DFT results

Compound	Symmetry	System	Functional	Remark	Result	expt.
paramelaconite (Cu4O3)	-	-	optB86b-vdW	-	spin moment of Cu 0.40 μB	ordered moment 0.46 μB (single crystal, for Cu, single-crystal neutron diffraction)
monoclinic TlGaSe2	C2/c	-	r2SCAN, corrected for spin-orbit coupling	-	energy of formation -0.7 eV per atom	-
α-Ti3AlC2	-	-	PBE0	the same as without the splitting, since it is a metal in PBE0	highest phonon at Γ with LO-TO splitting 696 cm⁻¹	-
orthorhombic BaLa2In2Se7 (barium lanthanum indium selenide)	Pbam	r2SCAN+rVV10 optimized structure	B3LYP	-	calculated band gap 1.9 eV	-
PtCu3	Pm-3m	-	vdW-DF2	-	lattice constant a 3.857 Å	a = 3.717 Å (cubic)
TlSe-type TlS	-	-	SCAN	-	lattice constant a 7.843 Å; lattice constant c 6.877 Å	a = 7.77, c = 6.79 Å (TlSe type, polycrystal, X-ray diffraction)
MnP-type NiSi	-	-	vdW-DF2	-	bulk modulus 121 GPa	bulk modulus 165 GPa (powder, 300 K, synchrotron X-ray diffraction in a diamond anvil cell)
rutile FeF2	P42/mnm	-	LAK	-	elastic constant C33 191 GPa; elastic constant C44 34.8 GPa; elastic constant C66 80.9 GPa	C33 173.2 GPa (298 K)
C16 Zr2Ni	I4/mcm	-	vdW-DF3-opt2	-	bulk modulus 127 GPa	bulk modulus 119 GPa (CuAl2 (C16) type, extrapolated to 0 K)
α-BiTaO4	-	-	PBE0	-	calculated band gap 5.3 eV	BiTaO4 (phase not stated): band gap 2.7 eV
Tl2Hg3Se4	C2/c	-	GGA-PBE	-	energy of formation -0.3 eV per atom	-
rhombohedral intermetallic LaIr3	R-3m	-	GGA-PBE	-	energy of formation -0.5 eV per atom	-
Cr3Si-type Mo3Al	-	-	HSEsol	-	lattice constant a 4.890 Å	a = 4.95 Å (A15)
cubic LaRu4Sb12 (lanthanum ruthenium antimonide)	Im-3	-	revPBE	-	elastic constant C33 180 GPa; elastic constant C44 38.1 GPa; elastic constant C66 38.1 GPa	-
K2CuNbS4	Fddd	-	r2SCAN0	-	energy of formation -1.3 eV per atom	-
hexagonal intermetallic Sc5Sn3	P6_3/mcm	-	revPBE+D3	-	net moment 0.0 μB per atom	-
B2 CoAl	Pm-3m	-	PBE+D3	-	isotropic shear modulus 132 GPa; isotropic Young's modulus 324 GPa; isotropic Poisson's ratio 0.224; elastic constant C11 331 GPa; elastic constant C12 128 GPa; elastic constant C13 128 GPa	Young's modulus 294 GPa (B2)
monoclinic CsCdInTe3 (cesium cadmium indium telluride)	C2/c	-	GGA-PBE	-	calculated least direct gap 1.19 eV	band gap 1.78 eV (direct)
monoclinic PbCu2O2 (lead copper oxide)	C2/c	structure relaxed at the r²SCAN level	PBEsol with ACBN0's U's	-	calculated band gap 1.4 eV	band gap 1.7 eV (powder, optical measurement)
triclinic Cs2In2(Te4O10)(TeO3)2	P-1	-	HSE06 hybrid DFT	-	energy of formation -1.3 eV per atom	-
orthorhombic Na2SiO3	Cmc2_1	-	GGA-PBEsol	-	volume 13 Å³ per atom	volume 12.58 Å³/atom (diffraction)
orthorhombic Cs2Ba3(P2O7)2	P2_12_12_1	structure relaxed at the r²SCAN level	CAM-B3LYP	-	calculated least direct gap 9.67 eV	-
Sr(OH)2	Pnma	-	PBE0	-	calculated band gap 6.6 eV	-
wolframite NiWO4	-	-	DFT-LDA	without LO-TO splitting	top optical phonon 826 cm⁻¹	highest zone-centre phonon 887 cm⁻¹ (powder, Raman scattering)